Computed values

trigonal Li2LaAgI6 [P-3m1] by HSE06 (remark: without LO-TO splitting) => top zone-centre optical mode 309 cm⁻¹
tetragonal Sr2ScO3Cl [P4/nmm] by GGA-PBEsol => electron effective mass m* 0.49 mₑ
orthorhombic RuGa2 [Fddd], +0.75% equibiaxial strain in (001) by HSE06 => calculated energy gap 0.65 eV [lab value: unstrained RuGa2 (Fddd): optical gap = 0.85 eV (298 K)]
tetragonal NbZrGe2As2 [P4mm] by GGA-PBEsol => density of states N(E) averaged over approximately EF ± 0.2 eV 0.249 states/eV per atom, arithmetic mean of the Voigt and Reuss shear moduli 90.26 GPa, Young's modulus E in the Hill approximation 222.1 GPa, second-order elastic constant C11 247.7 GPa, second-order elastic constant C12 83.16 GPa, second-order elastic constant C13 70.14 GPa
ZrC2 [P6/mmm], on the lattice of ZrB2 by GGA-PBEsol => density of states N(E) averaged over approximately EF ± 0.2 eV 0.315 states/eV per atom, mean magnitude of the group velocity on the Fermi surface 8.202 10⁵ m/s
GaAlNAs [P3m1] by LDA+SOC => calculated energy gap 0.00 eV
rhombohedral Sr2FeAuO6 [R-3] by r²SCAN (remark: not the ground state; doubtful; without LO-TO splitting) => top zone-centre optical mode 574 cm⁻¹
monoclinic MgSiO3 (magnesium metasilicate) [P2_1/m] by HSE06+D3 => cell volume per atom 11.2 Å³ per atom [lab value: MgSiO3 (Pbca): volume = 10.41 Å³/atom (diffraction)]
hexagonal Hf2N2Se [P6_3/mmc] by PET-OMAD-S (machine-learned potential) (remark: without LO-TO splitting) => top zone-centre optical mode 615 cm⁻¹
tetragonal SrMgZn3 [I-4m2] by GGA-PBEsol => ρ × λ parallel to the c axis 11.80 10⁻¹⁶ Ω m²
trigonal NaSi (sodium silicide) [P3m1] by vdW-DF => heat of formation 0.01 eV per atom
cubic MgAuGa [F-43m] by r²SCAN => heat of formation -0.43 eV per atom
MgThN2 [Pmmn] by revTPSS => directionally averaged hole effective mass (harmonic mean) 1.187 mₑ
tetragonal InGa6As7 [I-4m2] by GGA-PBEsol => incompressibility 67 GPa
tetragonal ZrAl2Si [I4/mmm] by LDA => density of states N(E) averaged over approximately EF ± 0.2 eV 0.425 states/eV per atom, mean magnitude of the group velocity on the Fermi surface 5.068 10⁵ m/s, isotropically averaged Drude plasma energy 4.847 eV, ωp (basal plane) 4.482 eV, Drude plasma frequency for light polarized along c 5.505 eV, direction-averaged ρλ 12.43 10⁻¹⁶ Ω m²
rhombohedral In2Au3P5 [R3m] by r²SCAN => density of states N(E) averaged over approximately EF ± 0.2 eV 0.511 states/eV per atom, arithmetic mean of the Voigt and Reuss shear moduli 9.75 GPa, Young's modulus E in the Hill approximation 28.14 GPa, second-order elastic constant C11 111.2 GPa, second-order elastic constant C12 77.68 GPa, second-order elastic constant C13 66.93 GPa